Calculated properties

Compound, Space group, System, Method, Remark, Result, experimental value
tetragonal Nb2Cr2CN, #99, "(110) face, t_film = 4.3 Å", MACE-MPA-0 (machine-learned potential), -, surface energy σ 2.22 J/m^2, -
trigonal InGaP2, #156, "(11-20) face, t_film = 8.0 Å", LDA, doubtful: it includes the strain energy of another functional's geometry, surface energy σ 0.76 J/m^2, -
tetragonal Si5GeN8, #82, "In at the Si position (InSi) (site 2 of 2), 20% In substitution", r²SCAN, -, total magnetization of the cell 1 μ_B; largest local magnetic moment (spin contribution) 0.118 μ_B, -
rhombohedral yttrium monoaluminate (YAlO3), #167, -, PBEsol, -, mean atomic volume 10.1 A^3/atom, YAlO3 (P63/mmc): volume 12.34 Å³/atom (diffraction)
NiAl, Pmmn, "(001) surface, 5.1 Å film", PBE, -, E_vac − E_F 3.83 eV, "NiAl (CsCl structure (B2), Pm-3m): work function 4.81 eV ((110) face, photoemission low-energy cutoff)"
trigonal Al3P2As, #156, "neutral As monovacancy (VAs), 24-atom cell, chemical potentials of the pure elements", r²SCAN, -, formation energy E_f 4.39 eV, -
Cd2TeSe, C222, "neutral Cd-on-Te antisite, under -3.6% of biaxial strain in the (110) plane ({100} on the underlying cubic axes), 32-atom cell, from the pure elements", PET-MAD-S 1.6 (machine-learned potential), -, formation energy E_f 2.68 eV, -
hexagonal LiPt, #187, "(11-20) face, t_film = 6.9 Å", MACE-MPA-0 (machine-learned potential), -, surface energy σ 1.50 J/m^2, -
Fe, Fm-3m, "(001) surface, 6.8 Å film", PBE, doubtful, density of electronic states g(E) within roughly 0.2 eV on either side of the Fermi level 2.082 states/eV per atom, -
gallium(III) antimonide (GaSb), -, "neutral Ga interstitial (Ga_i), 32-atom simulation cell, Sb-rich chemical potentials", PW91, doubtful: it includes the strain energy of another functional's geometry, formation energy E_f 1.48 eV, -
zinc-blende AlAs, F-43m, "(110) surface, 18.1 Å film", WC, -, VBM depth below vacuum 5.26 eV, AlAs (F-43m): ionisation energy 6 eV
Li2AgGe, Fm-3m, "(110) surface, 8.7 Å film", rev-vdW-DF2, doubtful: it includes the strain energy of another functional's geometry, surface energy σ 0.71 J/m^2, -
rhombohedral LuGaO3, #161, -, PBEsol, -, G_VRH 71.39 GPa; Hill Young's modulus E_H 186.4 GPa; elastic stiffness coefficient c11 315.0 GPa; elastic stiffness coefficient c12 167.1 GPa; elastic stiffness coefficient c13 93.06 GPa; elastic stiffness coefficient c33 185.8 GPa, -
monoclinic SnC3O8, #5, -, PBEsol, -, theoretical largest gap near E_F 2.879 eV; theoretical highest occupied to lowest unoccupied eigenvalue gap 2.879 eV, -
trigonal SrCd2Sb2, #164, -, PBEsol, -, density of electronic states g(E) within roughly 0.4 eV on either side of the Fermi level 0.045 states/eV per atom, -
θ-aluminium oxide, #12, "(001) face, t_film = 16.4 Å", r2SCAN+D4, doubtful: it includes the strain energy of another functional's geometry, surface energy σ 1.91 J/m^2, Al2O3 (phase not stated): mean surface energy 0.905 J/m² (polycrystal)